Simulation summary

crystal; space group; system; functional; remark; result; measured
scandium disilicide (ScSi2); I4/mmm, tetragonal; -; HSE06; -; "density of states within about 0.2 eV of the Fermi energy 0.654 states/eV per atom; mean magnitude of the group velocity on the Fermi surface 6.637 10⁵ m/s"; -
HgInTeI; P3m1, trigonal; +0.8% biaxial strain in the (0001) plane; rVV10; -; calculated Eg 0.4 eV; -
Mn2PdNiSb2; R3m, rhombohedral; +1% biaxial strain in the (0001) plane; PBEsol; -; "density of states within about 0.2 eV of the Fermi energy 0.270 states/eV per atom; spin polarisation in the vicinity of the Fermi level 78.71 %; largest local spin magnetic moment μ_spin 3.769 μ_B; strain-induced change in total energy 1.891 meV atom⁻¹; avg. in-plane stress (+ = tension) 1.734 GPa"; -
Au4Ag2Cd3; C2/m, monoclinic; -; r²SCAN+D3(BJ); -; V/N 18 Å³ per atom; -
CdIn2S4; R3m; -; r²SCAN+D3(BJ); -; V/N 24 Å³ per atom; CdIn2S4 (Fd-3m): volume 22.48 Å³/atom (diffraction)
Tl3Ga3Se4Te2; Cm, monoclinic; -; HSE06+D3(BJ); -; calculated Eg 0.3 eV; -
Hg4S3Se; P-4m2; -; PBEsol; -; "mass per unit volume 7.699 g/cc; average distance from each atom to its closest neighbor 2.566 Å; length of lattice vector a 4.210 Å; c-axis lattice parameter 11.89 Å; avg. NN distance at the Hg site (4 neighbors) 2.578 Å"; -
PbLaPSe; R3m; -; LAK; -; V/N 31 Å³ per atom; -
Ag2UO4; Cmmm, orthorhombic; -; PBEsol; without LO-TO splitting; highest Γ-point phonon frequency 609 cm^-1; -
Co2RuSi2; R3m; on the lattice of Co2NiSi2; r²SCAN; -; "density of states within about 0.2 eV of the Fermi energy 0.376 states/eV per atom; spin polarisation in the vicinity of the Fermi level -16.78 %; largest local spin magnetic moment μ_spin 0.869 μ_B"; -
Li2CaGeSe4; I-42m, tetragonal; -; r²SCAN; -; "isotropic shear modulus μ (Hill approximation) 17.93 GPa; isotropic Young's modulus in the Voigt–Reuss–Hill (VRH) scheme 46.43 GPa; elastic stiffness coefficient c11 69.38 GPa; elastic stiffness coefficient c12 15.21 GPa; elastic stiffness coefficient c13 31.21 GPa"; -
VNi2Si3; I-42d, tetragonal; -; r²SCAN; -; E_form -0.4 eV per atom; -